{"compound": "B2AsP", "space_group": "Cm", "method": "DFT-HSE06", "maximum zone-centre vibrational frequency of the computational cell [cm⁻¹]": 792.9, "mixing enthalpy with respect to P63mc BAs and P63mc BP [meV atom⁻¹]": 16.11}
{"compound": "ZnHgBeSe3", "space_group": "Imm2", "method": "DFT-HSE06", "heat of formation [eV atom⁻¹]": -0.65}
{"compound": "ordered Na2Al0.5In0.5I3", "space_group": "C2/m", "method": "AM05", "average volume per atom [Å3/atom]": 35.9}
{"compound": "Ir7Fe", "space_group": "Fm-3m", "method": "SevenNet-0 (machine-learned potential)", "remark": "not the ground state", "average volume per atom [Å3/atom]": 14.3}
{"compound": "AlIn2Sc4N7", "space_group": "R3m", "method": "DFT-r2SCAN", "average volume per atom [Å3/atom]": 11.3}
{"compound": "Hg2Cd3MgTe6", "space_group": "P3m1", "method": "AM05", "heat of formation [eV atom⁻¹]": -0.39}
{"compound": "A15 wolfram", "system": "+1.2% biaxial strain in the (110) plane", "method": "MACE-MPA-0 (machine-learned potential)", "frequency of the lowest Γ-point optical mode (negative values denote imaginary frequencies) [cm⁻¹]": 67.12}
{"compound": "PtCoSe4", "space_group": "P2/m", "system": "-3% uniaxial strain along [010]", "method": "r2SCAN+rVV10", "density of electronic states g(E) within roughly 0.2 eV on either side of the Fermi level [states/eV per atom]": 0.325, "strain-induced change in total energy [meV atom⁻¹]": 7.379, "uniaxial stress (tension positive) [GPa]": -3.882}
{"compound": "PbNa2Se2", "space_group": "P-3m1", "method": "DFT-HSE06", "lattice constant a [angstrom]": 4.619, "cell parameter along the c axis [angstrom]": 7.406, "ρ [g cm⁻³]": 4.990, "nearest-neighbor distance averaged over all atoms [angstrom]": 2.908}
{"compound": "Rb2TeCl4I2", "space_group": "I4/m", "method": "DFT-r2SCAN", "remark": "without LO-TO splitting", "highest optical phonon frequency at Γ [cm⁻¹]": 260}
{"compound": "SiS2", "space_group": "C2221", "method": "DFT-r2SCAN", "calculated direct gap E_g,dir [eV]": 3.100}
{"compound": "CsRbCdZn2O4", "space_group": "Cm", "method": "r2SCAN+D4", "orientationally averaged electronic relative permittivity ε_r,∞": 3.826, "long-wavelength index of refraction (isotropic average)": 1.956}
{"compound": "dicobalt carbide", "space_group": "Pnnm", "method": "DFT (LDA)", "density of electronic states g(E) within roughly 0.2 eV on either side of the Fermi level [states/eV per atom]": 0.946}
{"compound": "ScRbO2", "space_group": "P4/nmm", "method": "r2SCAN-L", "remark": "doubtful", "m_e* [m0]": 1.15}
{"compound": "ordered Ba0.5Sr2.5NiO4", "space_group": "C2", "method": "r2SCAN+rVV10", "calculated bandgap energy [eV]": 1.13}
{"compound": "Ta4Ti", "space_group": "R-3m", "system": "-1.2% biaxial strain in the (0001) plane", "method": "HISS", "calculated bandgap energy [eV]": 0.00}
{"compound": "Ge5Si", "space_group": "P3m1", "system": "+0.8% uniaxial strain along [0001]", "method": "DFT-HSE06", "calculated direct gap E_g,dir [eV]": 1.142}
{"compound": "Ga4InAlP4Sb2", "space_group": "C2", "method": "DFT-r2SCAN", "m_e* [m0]": 0.13}
{"compound": "GeSi7", "space_group": "Pm", "method": "PET-OMat-S (machine-learned potential)", "average volume per atom [Å3/atom]": 20.8}
{"compound": "Mg3Zn2S4Te", "space_group": "P1", "method": "OFR2", "directionally averaged hole effective mass (harmonic mean) [m0]": 0.622}
{"compound": "ordered MgTe0.5Se0.5", "space_group": "P-4m2", "method": "TPSSh", "remark": "doubtful: it includes the strain energy of another functional's geometry", "mixing enthalpy with respect to F-43m MgTe and F-43m MgSe [meV atom⁻¹]": 20.58}
{"compound": "ordered InP0.8Sb0.2", "space_group": "Imm2", "system": "-3.6% biaxial strain in the (100) plane", "method": "DFT-r2SCAN", "strain-induced change in total energy [meV atom⁻¹]": 27.86, "average in-plane stress (tensile positive) [GPa]": -4.585}
{"compound": "Sb2SSeTe", "space_group": "P21/m", "system": "+2% biaxial strain in the (010) plane", "method": "evGW@r2SCAN", "calculated direct gap E_g,dir [eV]": 0.762}
{"compound": "CaScLi2Ga2", "space_group": "P-3m1", "method": "DFT-r2SCAN", "ρ [g cm⁻³]": 3.185, "nearest-neighbor distance averaged over all atoms [angstrom]": 2.789, "lattice constant a [angstrom]": 4.531, "cell parameter along the c axis [angstrom]": 6.989, "Li-site bond length averaged over the 7 nearest neighbours [angstrom]": 2.799}
{"compound": "Cd2SnSiP4", "space_group": "I-4", "system": "on the lattice of Hg2SnSiP4", "method": "DFT (LDA)", "calculated bandgap energy [eV]": 0.99}
{"compound": "PbLiCa", "space_group": "I4/mmm", "method": "OFR2", "average volume per atom [Å3/atom]": 26.2, "experimental value": "PbLiCa (P-6m2): volume = 25.73 Å³/atom (293 K, diffraction)"}
{"compound": "Ca2VAsO7", "space_group": "Cm", "method": "DFT-PBEsol", "average volume per atom [Å3/atom]": 14.4}
{"compound": "AgTiF6", "space_group": "P-1", "system": "+1.5% biaxial strain in the (001) plane, other dimensions held", "method": "DFT (LDA)", "maximum atom-resolved spin moment [μ_B]": 0.568}
{"compound": "ZnYNS", "space_group": "R-3m", "method": "PET-OMAD-S+D3(BJ) (machine-learned potential)", "bulk elastic modulus [GPa]": 58}
{"compound": "TiRhCo4", "space_group": "F-43m", "method": "DFT-r2SCAN", "remark": "doubtful", "frequency of the lowest Γ-point optical mode (negative values denote imaginary frequencies) [cm⁻¹]": 114.8}
{"compound": "AlGa4InP6", "space_group": "P3m1", "method": "DFT-r2SCAN", "m_e* [m0]": 0.20}
{"compound": "zirconium trisulphide", "space_group": "P21/m", "system": "-1% uniaxial strain along [100]", "method": "HSE06+D3", "calculated direct gap E_g,dir [eV]": 2.063, "strain-induced change in total energy [meV atom⁻¹]": 0.763, "uniaxial stress (tension positive) [GPa]": -1.082, "experimental value": "unstrained ZrS3 (ZrSe3 type, P21/m): smallest direct gap = 2.57 eV (single crystal, E perpendicular to b, optical absorption)"}